Simulation summary

| formula | symmetry | case | experimental value | functional | result |
|---|---|---|---|---|---|
| CdCl2-type NiCl2 | R-3m | -3% biaxial strain in the (0001) plane | unstrained NiCl2 (R-3m): a = 3.465, c = 17.304 Å (single crystal, single-crystal X-ray diffraction); unstrained NiCl2 (hexagonal, R-3m): density 3.55 g/cm³ (298 K) | PBE+D3(BJ) | lattice constant a 3.345 Å; lattice constant c 17.43 Å; density 3.822 g/cm³; mean distance to the nearest neighbour 2.359 Å; shortest distance from Cl to its first shell of neighbours 2.359 Å; longest distance from Cl to its first shell of neighbours 2.359 Å |
| LuNbS6 | - | 2D form, in-plane uniaxial ε = +1.5%, ⊥ shortest lattice translation | - | GGA-PBEsol | lattice constant a 3.431 Å; lattice constant b 5.119 Å; mean distance to the nearest neighbour 2.308 Å; height between the outermost atoms 6.102 Å; shortest distance from Nb to its first shell of neighbours 2.488 Å; longest distance from Nb to its first shell of neighbours 2.667 Å |
| cubic Laves phase Be2Cu | - | at 9 gigapascals | Be2Cu (MgCu2 type, Fd-3m) at ambient pressure: a = 5.899 Å (Be-rich) | r²SCAN | lattice constant a 5.853 Å; density 5.406 g/cm³; mean distance to the nearest neighbour 2.188 Å; mean distance from the Cu site to its 16 nearest neighbours 2.453 Å |
| EuSm2Se4 | #122 | - | - | PBE+U | lattice constant a 8.976 Å; lattice constant c 8.948 Å |